DFT results

We ran DFT (PBEsol) on the (001) surface of Fe4PdNi7 [P-1] (6.1 Å film) and found that its surface energy γ is 2.48 J/m².

We ran HISS on Cd4HgSSe4(100) [Imm2, #44] (8.6 Å thick) (remark: doubtful: it includes the strain energy of another functional's geometry) and found that its surface energy γ is 0.33 J/m².

When the point defect Au_Nb in AlB2-type niobium diboride [P6/mmm, #191] (1 out of 8) is calculated with HSE06 hybrid DFT, the mean density of states in a window of roughly ±0.4 eV centred on E_F is 0.254 states/eV per atom.

When In3PAs2(100) [I-4m2, #119] (4.3 Å thick) is calculated with r2SCAN meta-GGA, the mean nearest-neighbor separation is 2.543 Å, the film thickness measured between the outermost atomic centers is 3.410 Å and the separation of the closest pair of atoms is 2.479 Å.

We ran DFT (PBEsol) on a neutral Se vacancy (site 2 of 4) in a sheet of Hf3TiSe8 (36-atom cell, from the pure elements) and found that its formation energy E_f is 1.98 eV.

When the point defect Sn_Ge in wurtzite-stannite CZGS (1 out of 4) is calculated with DFT (PBEsol), the energy of substitution is 0.10 eV.

When the point defect In_Ti (next to 9 Pd and 5 Ti) in Ti3Pd5 [P4/mmm, #123] (with 16.7% indium) is calculated with r2SCAN meta-GGA, the mean density of states in a window of roughly ±0.4 eV centred on E_F is 0.623 states/eV per atom.

When a (110) film of Ti2NbRu3 (about 9 Å thick ({110} on the underlying cubic axes), with Ir for the outermost Ru) is calculated with rev-vdW-DF2, the work function Φ is 4.75 eV.

We ran r2SCAN+D3(BJ) on the point defect N_S (site 5 of 10) in Ta2NbMo2S10 [P1, #1] (1 out of 20) and found that its lattice parameter a is 3.270 Å, its b-axis length is 6.351 Å, its c-axis length is 14.15 Å, its average distance from the dopant site to its 3 nearest neighbors is 2.023 Å and its ΔV/V (per-atom volumes) is -0.401 %.

When ordered CdSe0.75Te0.25(11-20) [R3m, #160] (8.7 Å thick) is calculated with HISS, the electron affinity χ is 3.93 eV.

When the (001) surface of GdVO3 [Pnma] (7.9 Å film) is calculated with PBEsol+DMFT (remark: not the ground state), the maximum dynamically screened moment of a d shell in the paramagnetic state is 1.899 μ_B and the largest instantaneous d-electron local moment is 2.131 μ_B.

When Sr2Bi2O5 [Pnma, #62] is calculated with HSE06 hybrid DFT, the lattice parameter a is 14.55 Å, the b-axis length is 6.168 Å and the c-axis length is 7.682 Å. When Sr2Bi2O5 (Pnma) is measured, a = 14.307 Å (powder XRD, on the paper's own axes).

When RuRh2Co(110) [P4/mmm, #123] (7.5 Å thick) is calculated with DFT-LDA (remark: doubtful: it includes the strain energy of another functional's geometry), the surface energy γ is 3.11 J/m².

We ran r2SCAN meta-GGA on Cl substituting for C (next to 3 Ti and 3 V) in Ti4VAl2C3 [R-3m] (1 in 12) and found that its mean density of states in a window of roughly ±0.4 eV centred on E_F is 0.432 states/eV per atom.

When ordered Cd0.75Hg0.25Se [Pm, #6] is calculated with HSE06 hybrid DFT, the computed max. energy gap near E_F is 1.069 eV and the computed ε(lowest unoccupied) − ε(highest occupied) is 1.069 eV.

We ran r2SCAN meta-GGA on the point defect Al_Sn (next to 6 In and 6 Sn) in In7Sn5 [Pmm2, #25] (with 10% aluminum) and found that its lattice parameter a is 3.466 Å, its b-axis length is 10.59 Å, its c-axis length is 8.620 Å, its average distance from the dopant site to its 12 nearest neighbors is 3.267 Å and its ΔV/V (per-atom volumes) is -1.696 %.

We ran r2SCAN meta-GGA on Ti4SnN2O(11-20) [P-6m2, #187] (4.6 Å thick) and found that its work function Φ is 3.29 eV.

When the point defect Si_Ga (site 2 of 3) in La2NiGa8 [Cmmm, #65] (1 out of 24) is calculated with DFT (PBEsol), the energy of substitution is 0.28 eV.

We ran DFT (PBEsol) on the neutral point defect Ge_Si in La2Ni2GeSi [P4mm, #99] (calculated in a cell of 24 atoms) and found that its mean density of states in a window of roughly ±0.4 eV centred on E_F is 0.847 states/eV per atom.

We ran HISS+SOC on a sheet of In2PbF4 [I4/mmm, #139] (number of layers: 1) and found that its computed band gap is 3.44 eV.

When As substituting for S (site 2 of 3) in a sheet of Sn5S6Se4 (1 in 12) is calculated with EV93 (remark: doubtful), the total spin moment m_s of the cell is 0.333 μ_B and the largest local spin magnetic moment μ_spin is 0.065 μ_B.

We ran r2SCAN meta-GGA on the (110) surface of Zr3CAs [Cmcm] (10.0 Å film) and found that its work function Φ is 3.40 eV.

When a (010) film of Hf5TaC6 (about 15 Å thick ({110} on the underlying cubic axes), with Si for the outermost C) is calculated with r2SCAN meta-GGA, the work function Φ is 4.85 eV.

We ran DFT (PBEsol) on the (100) surface of HfNiSi3 [Cmmm] (5.8 Å film) and found that its mean density of states in a window of roughly ±0.2 eV centred on E_F is 0.495 states/eV per atom.